At the PBE level, AlTlNP (R3m) (at 3 GPa) shows a calculated band gap of 0.0 eV.
At the PBE level, TiO2 (Fd-3m) (at 4.5 GPa) shows an average volume per atom of 24 A^3/atom. Experiment gives TiO2 (P42/mnm) at ambient pressure a volume of 10.39 Å³/atom (300 K, diffraction).
According to MACE-MPA-0 (machine-learned potential), Sr2CsAsCl2 (P-6m2) has an average volume per atom of 35 A^3/atom.
At the PBEsol level, TaRuSr2O6 (P4/mmm) (+0.75% uniaxial strain along [110]) shows an average volume per atom of 13 A^3/atom.
At the HSE06 level, CdSr2P2 (Ibam) shows a calculated minimum direct energy gap of 1.679 eV.
According to LDA, kesterite ZnCu2GeSe4 has a unit-cell edge length a of 5.499 angstrom, a lattice constant c of 10.95 angstrom, a ρ_calc of 5.828 g cm⁻³, an average nearest-neighbor distance ⟨d_NN⟩ of 2.359 angstrom, a min. Ge–1NN distance of 2.402 angstrom and a longest Ge bond length in the first coordination shell of 2.402 angstrom. In the lab, it shows a = 5.61 Å (X-ray diffraction). In the lab, ZnCu2GeSe4 (tetragonal) shows a density of 5.54 g/cm³ (calculated from lattice parameters).
According to PET-OMat-S (machine-learned potential), diopside (MgCaSi2O6) (C2/c) (-0.75% uniaxial strain along [010]) has a strain energy E_s of 0.274 meV/atom and an applied uniaxial stress (σ > 0 for tension) of -1.006 GPa.
At the PBE level, Sr2HfSnO6 (I4/m) (on the lattice of Sr2RuSnO6) shows a calculated band gap of 4.9 eV.
At the PBE level, Fe3CrO6 (R3) (-1% biaxial strain in the (0001) plane) shows a unit-cell edge length a of 4.967 angstrom, a lattice constant c of 13.94 angstrom, a ρ_calc of 5.278 g cm⁻³, an average nearest-neighbor distance ⟨d_NN⟩ of 1.927 angstrom, a min. Cr–1NN distance of 1.923 angstrom and a longest Cr bond length in the first coordination shell of 2.001 angstrom.
At the MACE-MPA-0 (machine-learned potential) level, SnGeTe2 (Cm) shows a lowest zone-center optical phonon frequency (negative if imaginary) of 67.17 1/cm.
At the PBEsol level, ZrHf2Mg (Pmm2) shows an enthalpy of formation of 0.1 eV/atom.
According to PBE+D3(BJ), SnZrTe4 (P-3m1) has an average volume per atom of 30 A^3/atom.
According to PBEsol, Ta2O5 (I4/mmm) has an average volume per atom of 19 A^3/atom. Experiment gives Ta2O5 (Pmmm) a volume of 12.73 Å³/atom (diffraction).
According to PBE, TiSi2TaC4 (P3m1) has an enthalpy of formation of 0.0 eV/atom.
According to PBE, Pd3Pt3CoMn (P-4m2) (on the lattice of MnCoPt3Ni3) has a total magnetic moment per atom of 0.9 μ_B/atom.
At the PBE+D3(BJ) level, TiS2 (Pa-3) shows a ρ_calc of 3.554 g cm⁻³, an average nearest-neighbor distance ⟨d_NN⟩ of 2.437 angstrom, a unit-cell edge length a of 5.938 angstrom and a d_min(Ti–any atom) of 2.437 angstrom. Measurements on TiS2 (P-3m1) find a density of 3.22 g/cm³ (approximate).
At the PBE level, NdLaO3 (P3m1) (+0.5% biaxial strain in the (0001) plane) shows a highest spin moment of any atom of 2.800 μB, a strain energy E_s of 0.481 meV/atom and an average in-plane stress (tensile positive) of 1.002 GPa.
At the PBEsol level, TiNbO4 (I-4m2) (+1.5% uniaxial strain along [001]) shows a total magnetic moment per atom of 0.1 μ_B/atom.
According to LDA, SnZnN2 (P3m1) (remark: without LO-TO splitting) has a top zone-centre optical mode of 633 1/cm.
According to PBE, Ba2TiRuO6 (Fm-3m) (started as Fm-3m) has a D(E_F) of 0.234 states/eV per atom, a spin polarisation of the electronic states near the Fermi level of -99.92 % and a highest spin moment of any atom of 1.351 μB.
According to r²SCAN+rVV10, tetragonal LaOBiS2 has a directionally averaged hole effective mass (harmonic mean) of 0.240 m0.
According to PBEsol, rock-salt YAs (Fm-3m) has an average volume per atom of 24 A^3/atom. When it is measured, the volume is 24.21 Å³/atom (diffraction).
At the PBE0 level, PbTlClI2 (P4/mmm) shows a calculated band gap of 2.4 eV.
At the PBE level, Pb2GeSi5 (Cm) (remark: doubtful) shows a near-Fermi-level density of states (DOS, window half-width ≈ 0.2 eV) of 0.117 states/eV per atom.
At the rev-vdW-DF2 level, PbGeAs2 (R3m) shows an average volume per atom of 32 A^3/atom.
At the PBE level, CoLiK2P2 (Ibam) shows an enthalpy of formation of -0.4 eV/atom.
According to PET-OMat-S (machine-learned potential), WNb (Cmmm) (at 6 GPa) has a lowest zone-center optical phonon frequency (negative if imaginary) of 157.0 1/cm.
According to PBE, GaYP2 (P-4m2) has a calculated band gap of 0.3 eV.
At the HSE06@PBE level, ZnCdS2 (R3m) (-1.5% biaxial strain in the (10-10) plane, other dimensions held) shows a calculated minimum direct energy gap of 2.454 eV.
According to rev-vdW-DF2, GaBAsP (R3m) has an average volume per atom of 17 A^3/atom.
At the PBEsol level, VNbN2 (P-6m2) shows an average volume per atom of 10 A^3/atom.
According to B3PW91, Al3SbAs2 (P3m1) has a calculated minimum direct energy gap of 1.740 eV.